Computed values

When Sr2SnO4 (Cmce) is measured, the optical gap is 4.6 eV (roughly, at an unstated temperature, by optical absorption). According to SCAN0, Sr2SnO4 [P42/ncm] has a theoretical widest gap near the Fermi level of 5.705 eV and a theoretical gap between filled and empty levels of 5.705 eV.

According to r2SCAN, neutral V_N (next to 4 Sc) in orthorhombic CaN4Sc2Si [Cmcm, no. 63] (48-atom cell, from the pure elements) has a defect formation energy of 4.37 eV.

At the r2SCAN level, N_O (2-fold site) in orthorhombic NiO6V2 [Amm2, no. 38] (4.17% N) shows a lattice constant a of 5.146 Å, a lattice constant b of 5.370 Å, a lattice constant c of 9.278 Å, a mean distance from the doped site to its nearest neighbour of 1.690 Å and a change in volume per atom of 0.011 %.

According to r2SCAN, trigonal CMo2NTa2 [P-3m1, no. 164] has a lattice constant a of 3.097 Å and a lattice constant c of 9.434 Å.

At the PBEsol level, Na_Ba (site 2 of 2) in orthorhombic BaO3Ti [C222_1, no. 20] (1 in 6) shows a substitution energy of 4.81 eV.

According to PBEsol+DMFT, P_N (site 1 of 3) in rhombohedral C2Cr2Hf3N3 [R3m, no. 160] (1 in 12) has a largest lasting moment of a d shell in the paramagnet of 2.127 μB and a largest instantaneous moment of a d shell of 2.652 μB.

According to HSE06, Mg_Ti in B11 AuTi (1 in 16) has a substitution energy of 1.01 eV.

According to rev-vdW-DF2, monoclinic HfO16W4Zr [C2/m, no. 12] has an energy of formation of -2.61 eV per atom.

According to PBEsol, Zr2PtPd [Pmn21] has an energy of formation of -0.89 eV per atom.

At the HSE06 level, neutral H_i in orthorhombic AgCl3Cs2 [Pnma, no. 62] (48-atom cell) shows a largest shift of a host atom of 0.389 Å.

At the MACE-MPA-0 (machine-learned potential) level, MgZn5GeO8 [Immm] shows a transverse speed of sound in a polycrystal of 3.138 km/s and an elastic Debye temperature of 475.5 K.

According to HSE12s, a sheet of SnPt3S8 [P2/m] (3 layers) has an ionization potential of 6.69 eV.

According to r²SCAN+D3(BJ), hexagonal InPdTi [P6_3/mmc, no. 194] has an energy of formation of -0.51 eV per atom.

According to GAM, Ga substituting for Pt in fluorite-type PtAl2 [Fm-3m] (1 in 16) (remark: doubtful) has a substitution energy of 1.61 eV.

According to rev-vdW-DF2, hexagonal AlHfZr [P6_3/mmc, no. 194] has an elastic Debye temperature of 321.2 K.

According to HSE06, Lu_Hf in tetragonal HfO3Sr [I4/mcm, no. 140] (1 in 6) has a substitution energy of 3.91 eV.

At the PBEsol level, the (11-20) face of rhombohedral LaMgPd4Sc2 [R-3m, no. 166] (4.6 Å film) shows a work function of 3.20 eV.

At the r2SCAN level, a nanosheet of tetragonal CrCu2Se4 [I-42m, no. 121] (2 layers) shows an ionization potential of 5.12 eV.

At the HSE06 level, Ge_Zn in monoclinic Ba2O3Zn [C2/c, no. 15] (1 in 4) (remark: doubtful: it includes the strain energy of another functional's geometry) shows a substitution energy of 0.96 eV.

At the r²SCAN+SOC level, the (110) surface of V9Mo2 [C2/m] (11.9 Å film) (remark: doubtful: it includes the strain energy of another functional's geometry) shows a surface energy of 2.97 J/m².

At the PBEsol level, Al_Ni in tetragonal Nb2NiPt [P4/mmm, no. 123] (1 in 8) shows a substitution energy of -0.38 eV.

According to r²SCAN+rVV10, a nanosheet of monoclinic F8Ge2Zr [C2/m, no. 12] (2 layers) has a theoretical smallest direct gap of 4.926 eV.

When bulk SSn (α, herzenbergite) is measured, the band gap is 1.1 eV (bulk). At the HSE06 level, the (010) face of orthorhombic SSn [P2_12_12_1, no. 19] (14.8 Å film) shows a theoretical band gap of 1.60 eV.

At the r2SCAN level, neutral As_Ga (site 2 of 3) in monoclinic Al4As8Ga3In [Pm, no. 6] (32-atom cell) shows a mean outward shift of the defect site's first shell of neighbours of 0.130 Å and a largest shift of a host atom of 0.504 Å.